HSE06 hybrid DFT gives TaNbPt4Al6 (I4/mmm) a D(E) averaged from about 0.4 eV below to about 0.4 eV above EF of 0.275 states/eV per atom.

HSE06 hybrid DFT gives MnFe7 (Fm-3m) a bulk modulus B0 of 137 GPa.

SCAN+rVV10 predicts that ZnHgS2 (P-4m2) has a cell volume per atom of 22.1 Å³ per atom.

r2SCAN meta-GGA gives Ni2In2SnSb (P-4m2) (on the lattice of Au2In2SnSb) a ρλ along the c-axis of 23.16 10⁻¹⁶ Ω m².

HSE06 hybrid DFT predicts that CdSbP (C2) (+1.5% uniaxial strain along [100], other dimensions held) has a mean distance to the closest neighbouring atom of 2.472 Å, a shortest Cd–neighbor distance in the first coordination shell of 2.676 Å and a longest Cd bond length in the first coordination shell of 2.957 Å.

r2SCAN meta-GGA gives Mg2Hg3Se3Te2 (R3m) (+1.5% biaxial strain in the (0001) plane) a lattice parameter along the a axis of 4.512 Å, a c-axis length of 53.19 Å, a density of 6.069 g/cm^3, a mean distance to the closest neighbouring atom of 2.678 Å, a shortest Se–neighbor distance in the first coordination shell of 2.572 Å and a longest Se bond length in the first coordination shell of 2.728 Å.

SevenNet-l3i5 (machine-learned potential) gives Mo3WO8 (Pm-3m) (remark: doubtful: the cell and its end members may not have kept one structure) an energy relative to the composition-weighted average of MoO2 and WO2 in their Fm-3m forms of -35.56 meV/atom.

DFT-LDA predicts that Mg5S2Te3 (I-4m2) has a calculated band gap Eg of 2.07 eV.

HSE06 hybrid DFT predicts that MgGa2SiN4 (I-42m) has a calculated band gap Eg of 4.19 eV.

SevenNet-0 (machine-learned potential) predicts that K3NaSe2 (P-4m2) has a min. optical phonon freq. at Γ (imag. as negative) of 53.37 1/cm.

PET-OMat-S (machine-learned potential) predicts that SrPdIrGe2 (I-4m2) has a min. optical phonon freq. at Γ (imag. as negative) of 96.05 1/cm.

DFT (PBEsol) gives Sc2GaAlN4 (C2/m) a formation energy per atom of -1.38 eV/atom.

HSE06 hybrid DFT gives BaMg2SeS2 (Immm) a Γ-point frequency of the computational cell's topmost phonon branch of 319.6 1/cm and an energy relative to the composition-weighted average of BaMg2S3 and BaMg2Se3 in their Immm forms of -8.797 meV/atom.

HSEsol gives ZnGa3Si4 (Imm2) a D(E) averaged from about 0.2 eV below to about 0.2 eV above EF of 0.289 states/eV per atom.

r2SCAN meta-GGA gives Hf2ZrWN4 (Pmm2) an EPC constant λ of 0.577 and a 300 K electron mean free path of 3.788 nm.

DFT (PBEsol) gives ZnYSn2 (I4/mmm) a bulk modulus B0 of 69 GPa.

PET-OMAD-S (machine-learned potential) gives BaAg2Sn2 (I4/mmm) (+1.5% biaxial strain in the (100) plane) a cell volume per atom of 26.5 Å³ per atom. Experimentally, unstrained BaAg2Sn2 (I4/mmm) has a volume of 26.26 Å³/atom (diffraction).

HSE06 hybrid DFT predicts that Ti2GaGe3 (Amm2) (+1.6% biaxial strain in the (001) plane) has an E_strain of 7.281 meV/atom and an average in-plane stress (σxx + σyy)/2 (tensile > 0) of 4.497 GPa.

rigid-ion Morse (force field) predicts that Sr6ZrO8 (Fm-3m) has a cell volume per atom of 17.7 Å³ per atom.

r2SCAN meta-GGA predicts that SnPbS4 (I422) has a density of 5.407 g/cm^3, a mean distance to the closest neighbouring atom of 2.407 Å, a mean nearest-neighbour (NN) distance of lead for a coordination number of 8 of 3.068 Å and a mean nearest-neighbour (NN) distance of tin for a coordination number of 8 of 3.068 Å.

DFT (PBEsol) gives Pb3HgTe4 (Pm) a formation energy per atom of -0.17 eV/atom.

HSE06 hybrid DFT predicts that AgTaWMo (Cmm2) has a cell volume per atom of 16.5 Å³ per atom.

r²SCAN0+SOC predicts that Ba4SeS2Te (Pmmm) (+1% uniaxial strain along [001]) has a calculated lowest direct bandgap of 3.340 eV.

SevenNet-0 (machine-learned potential) predicts that PtCu2Al (F-43m) (remark: without LO-TO splitting) has a highest-frequency Γ mode without LO–TO splitting of 234 1/cm.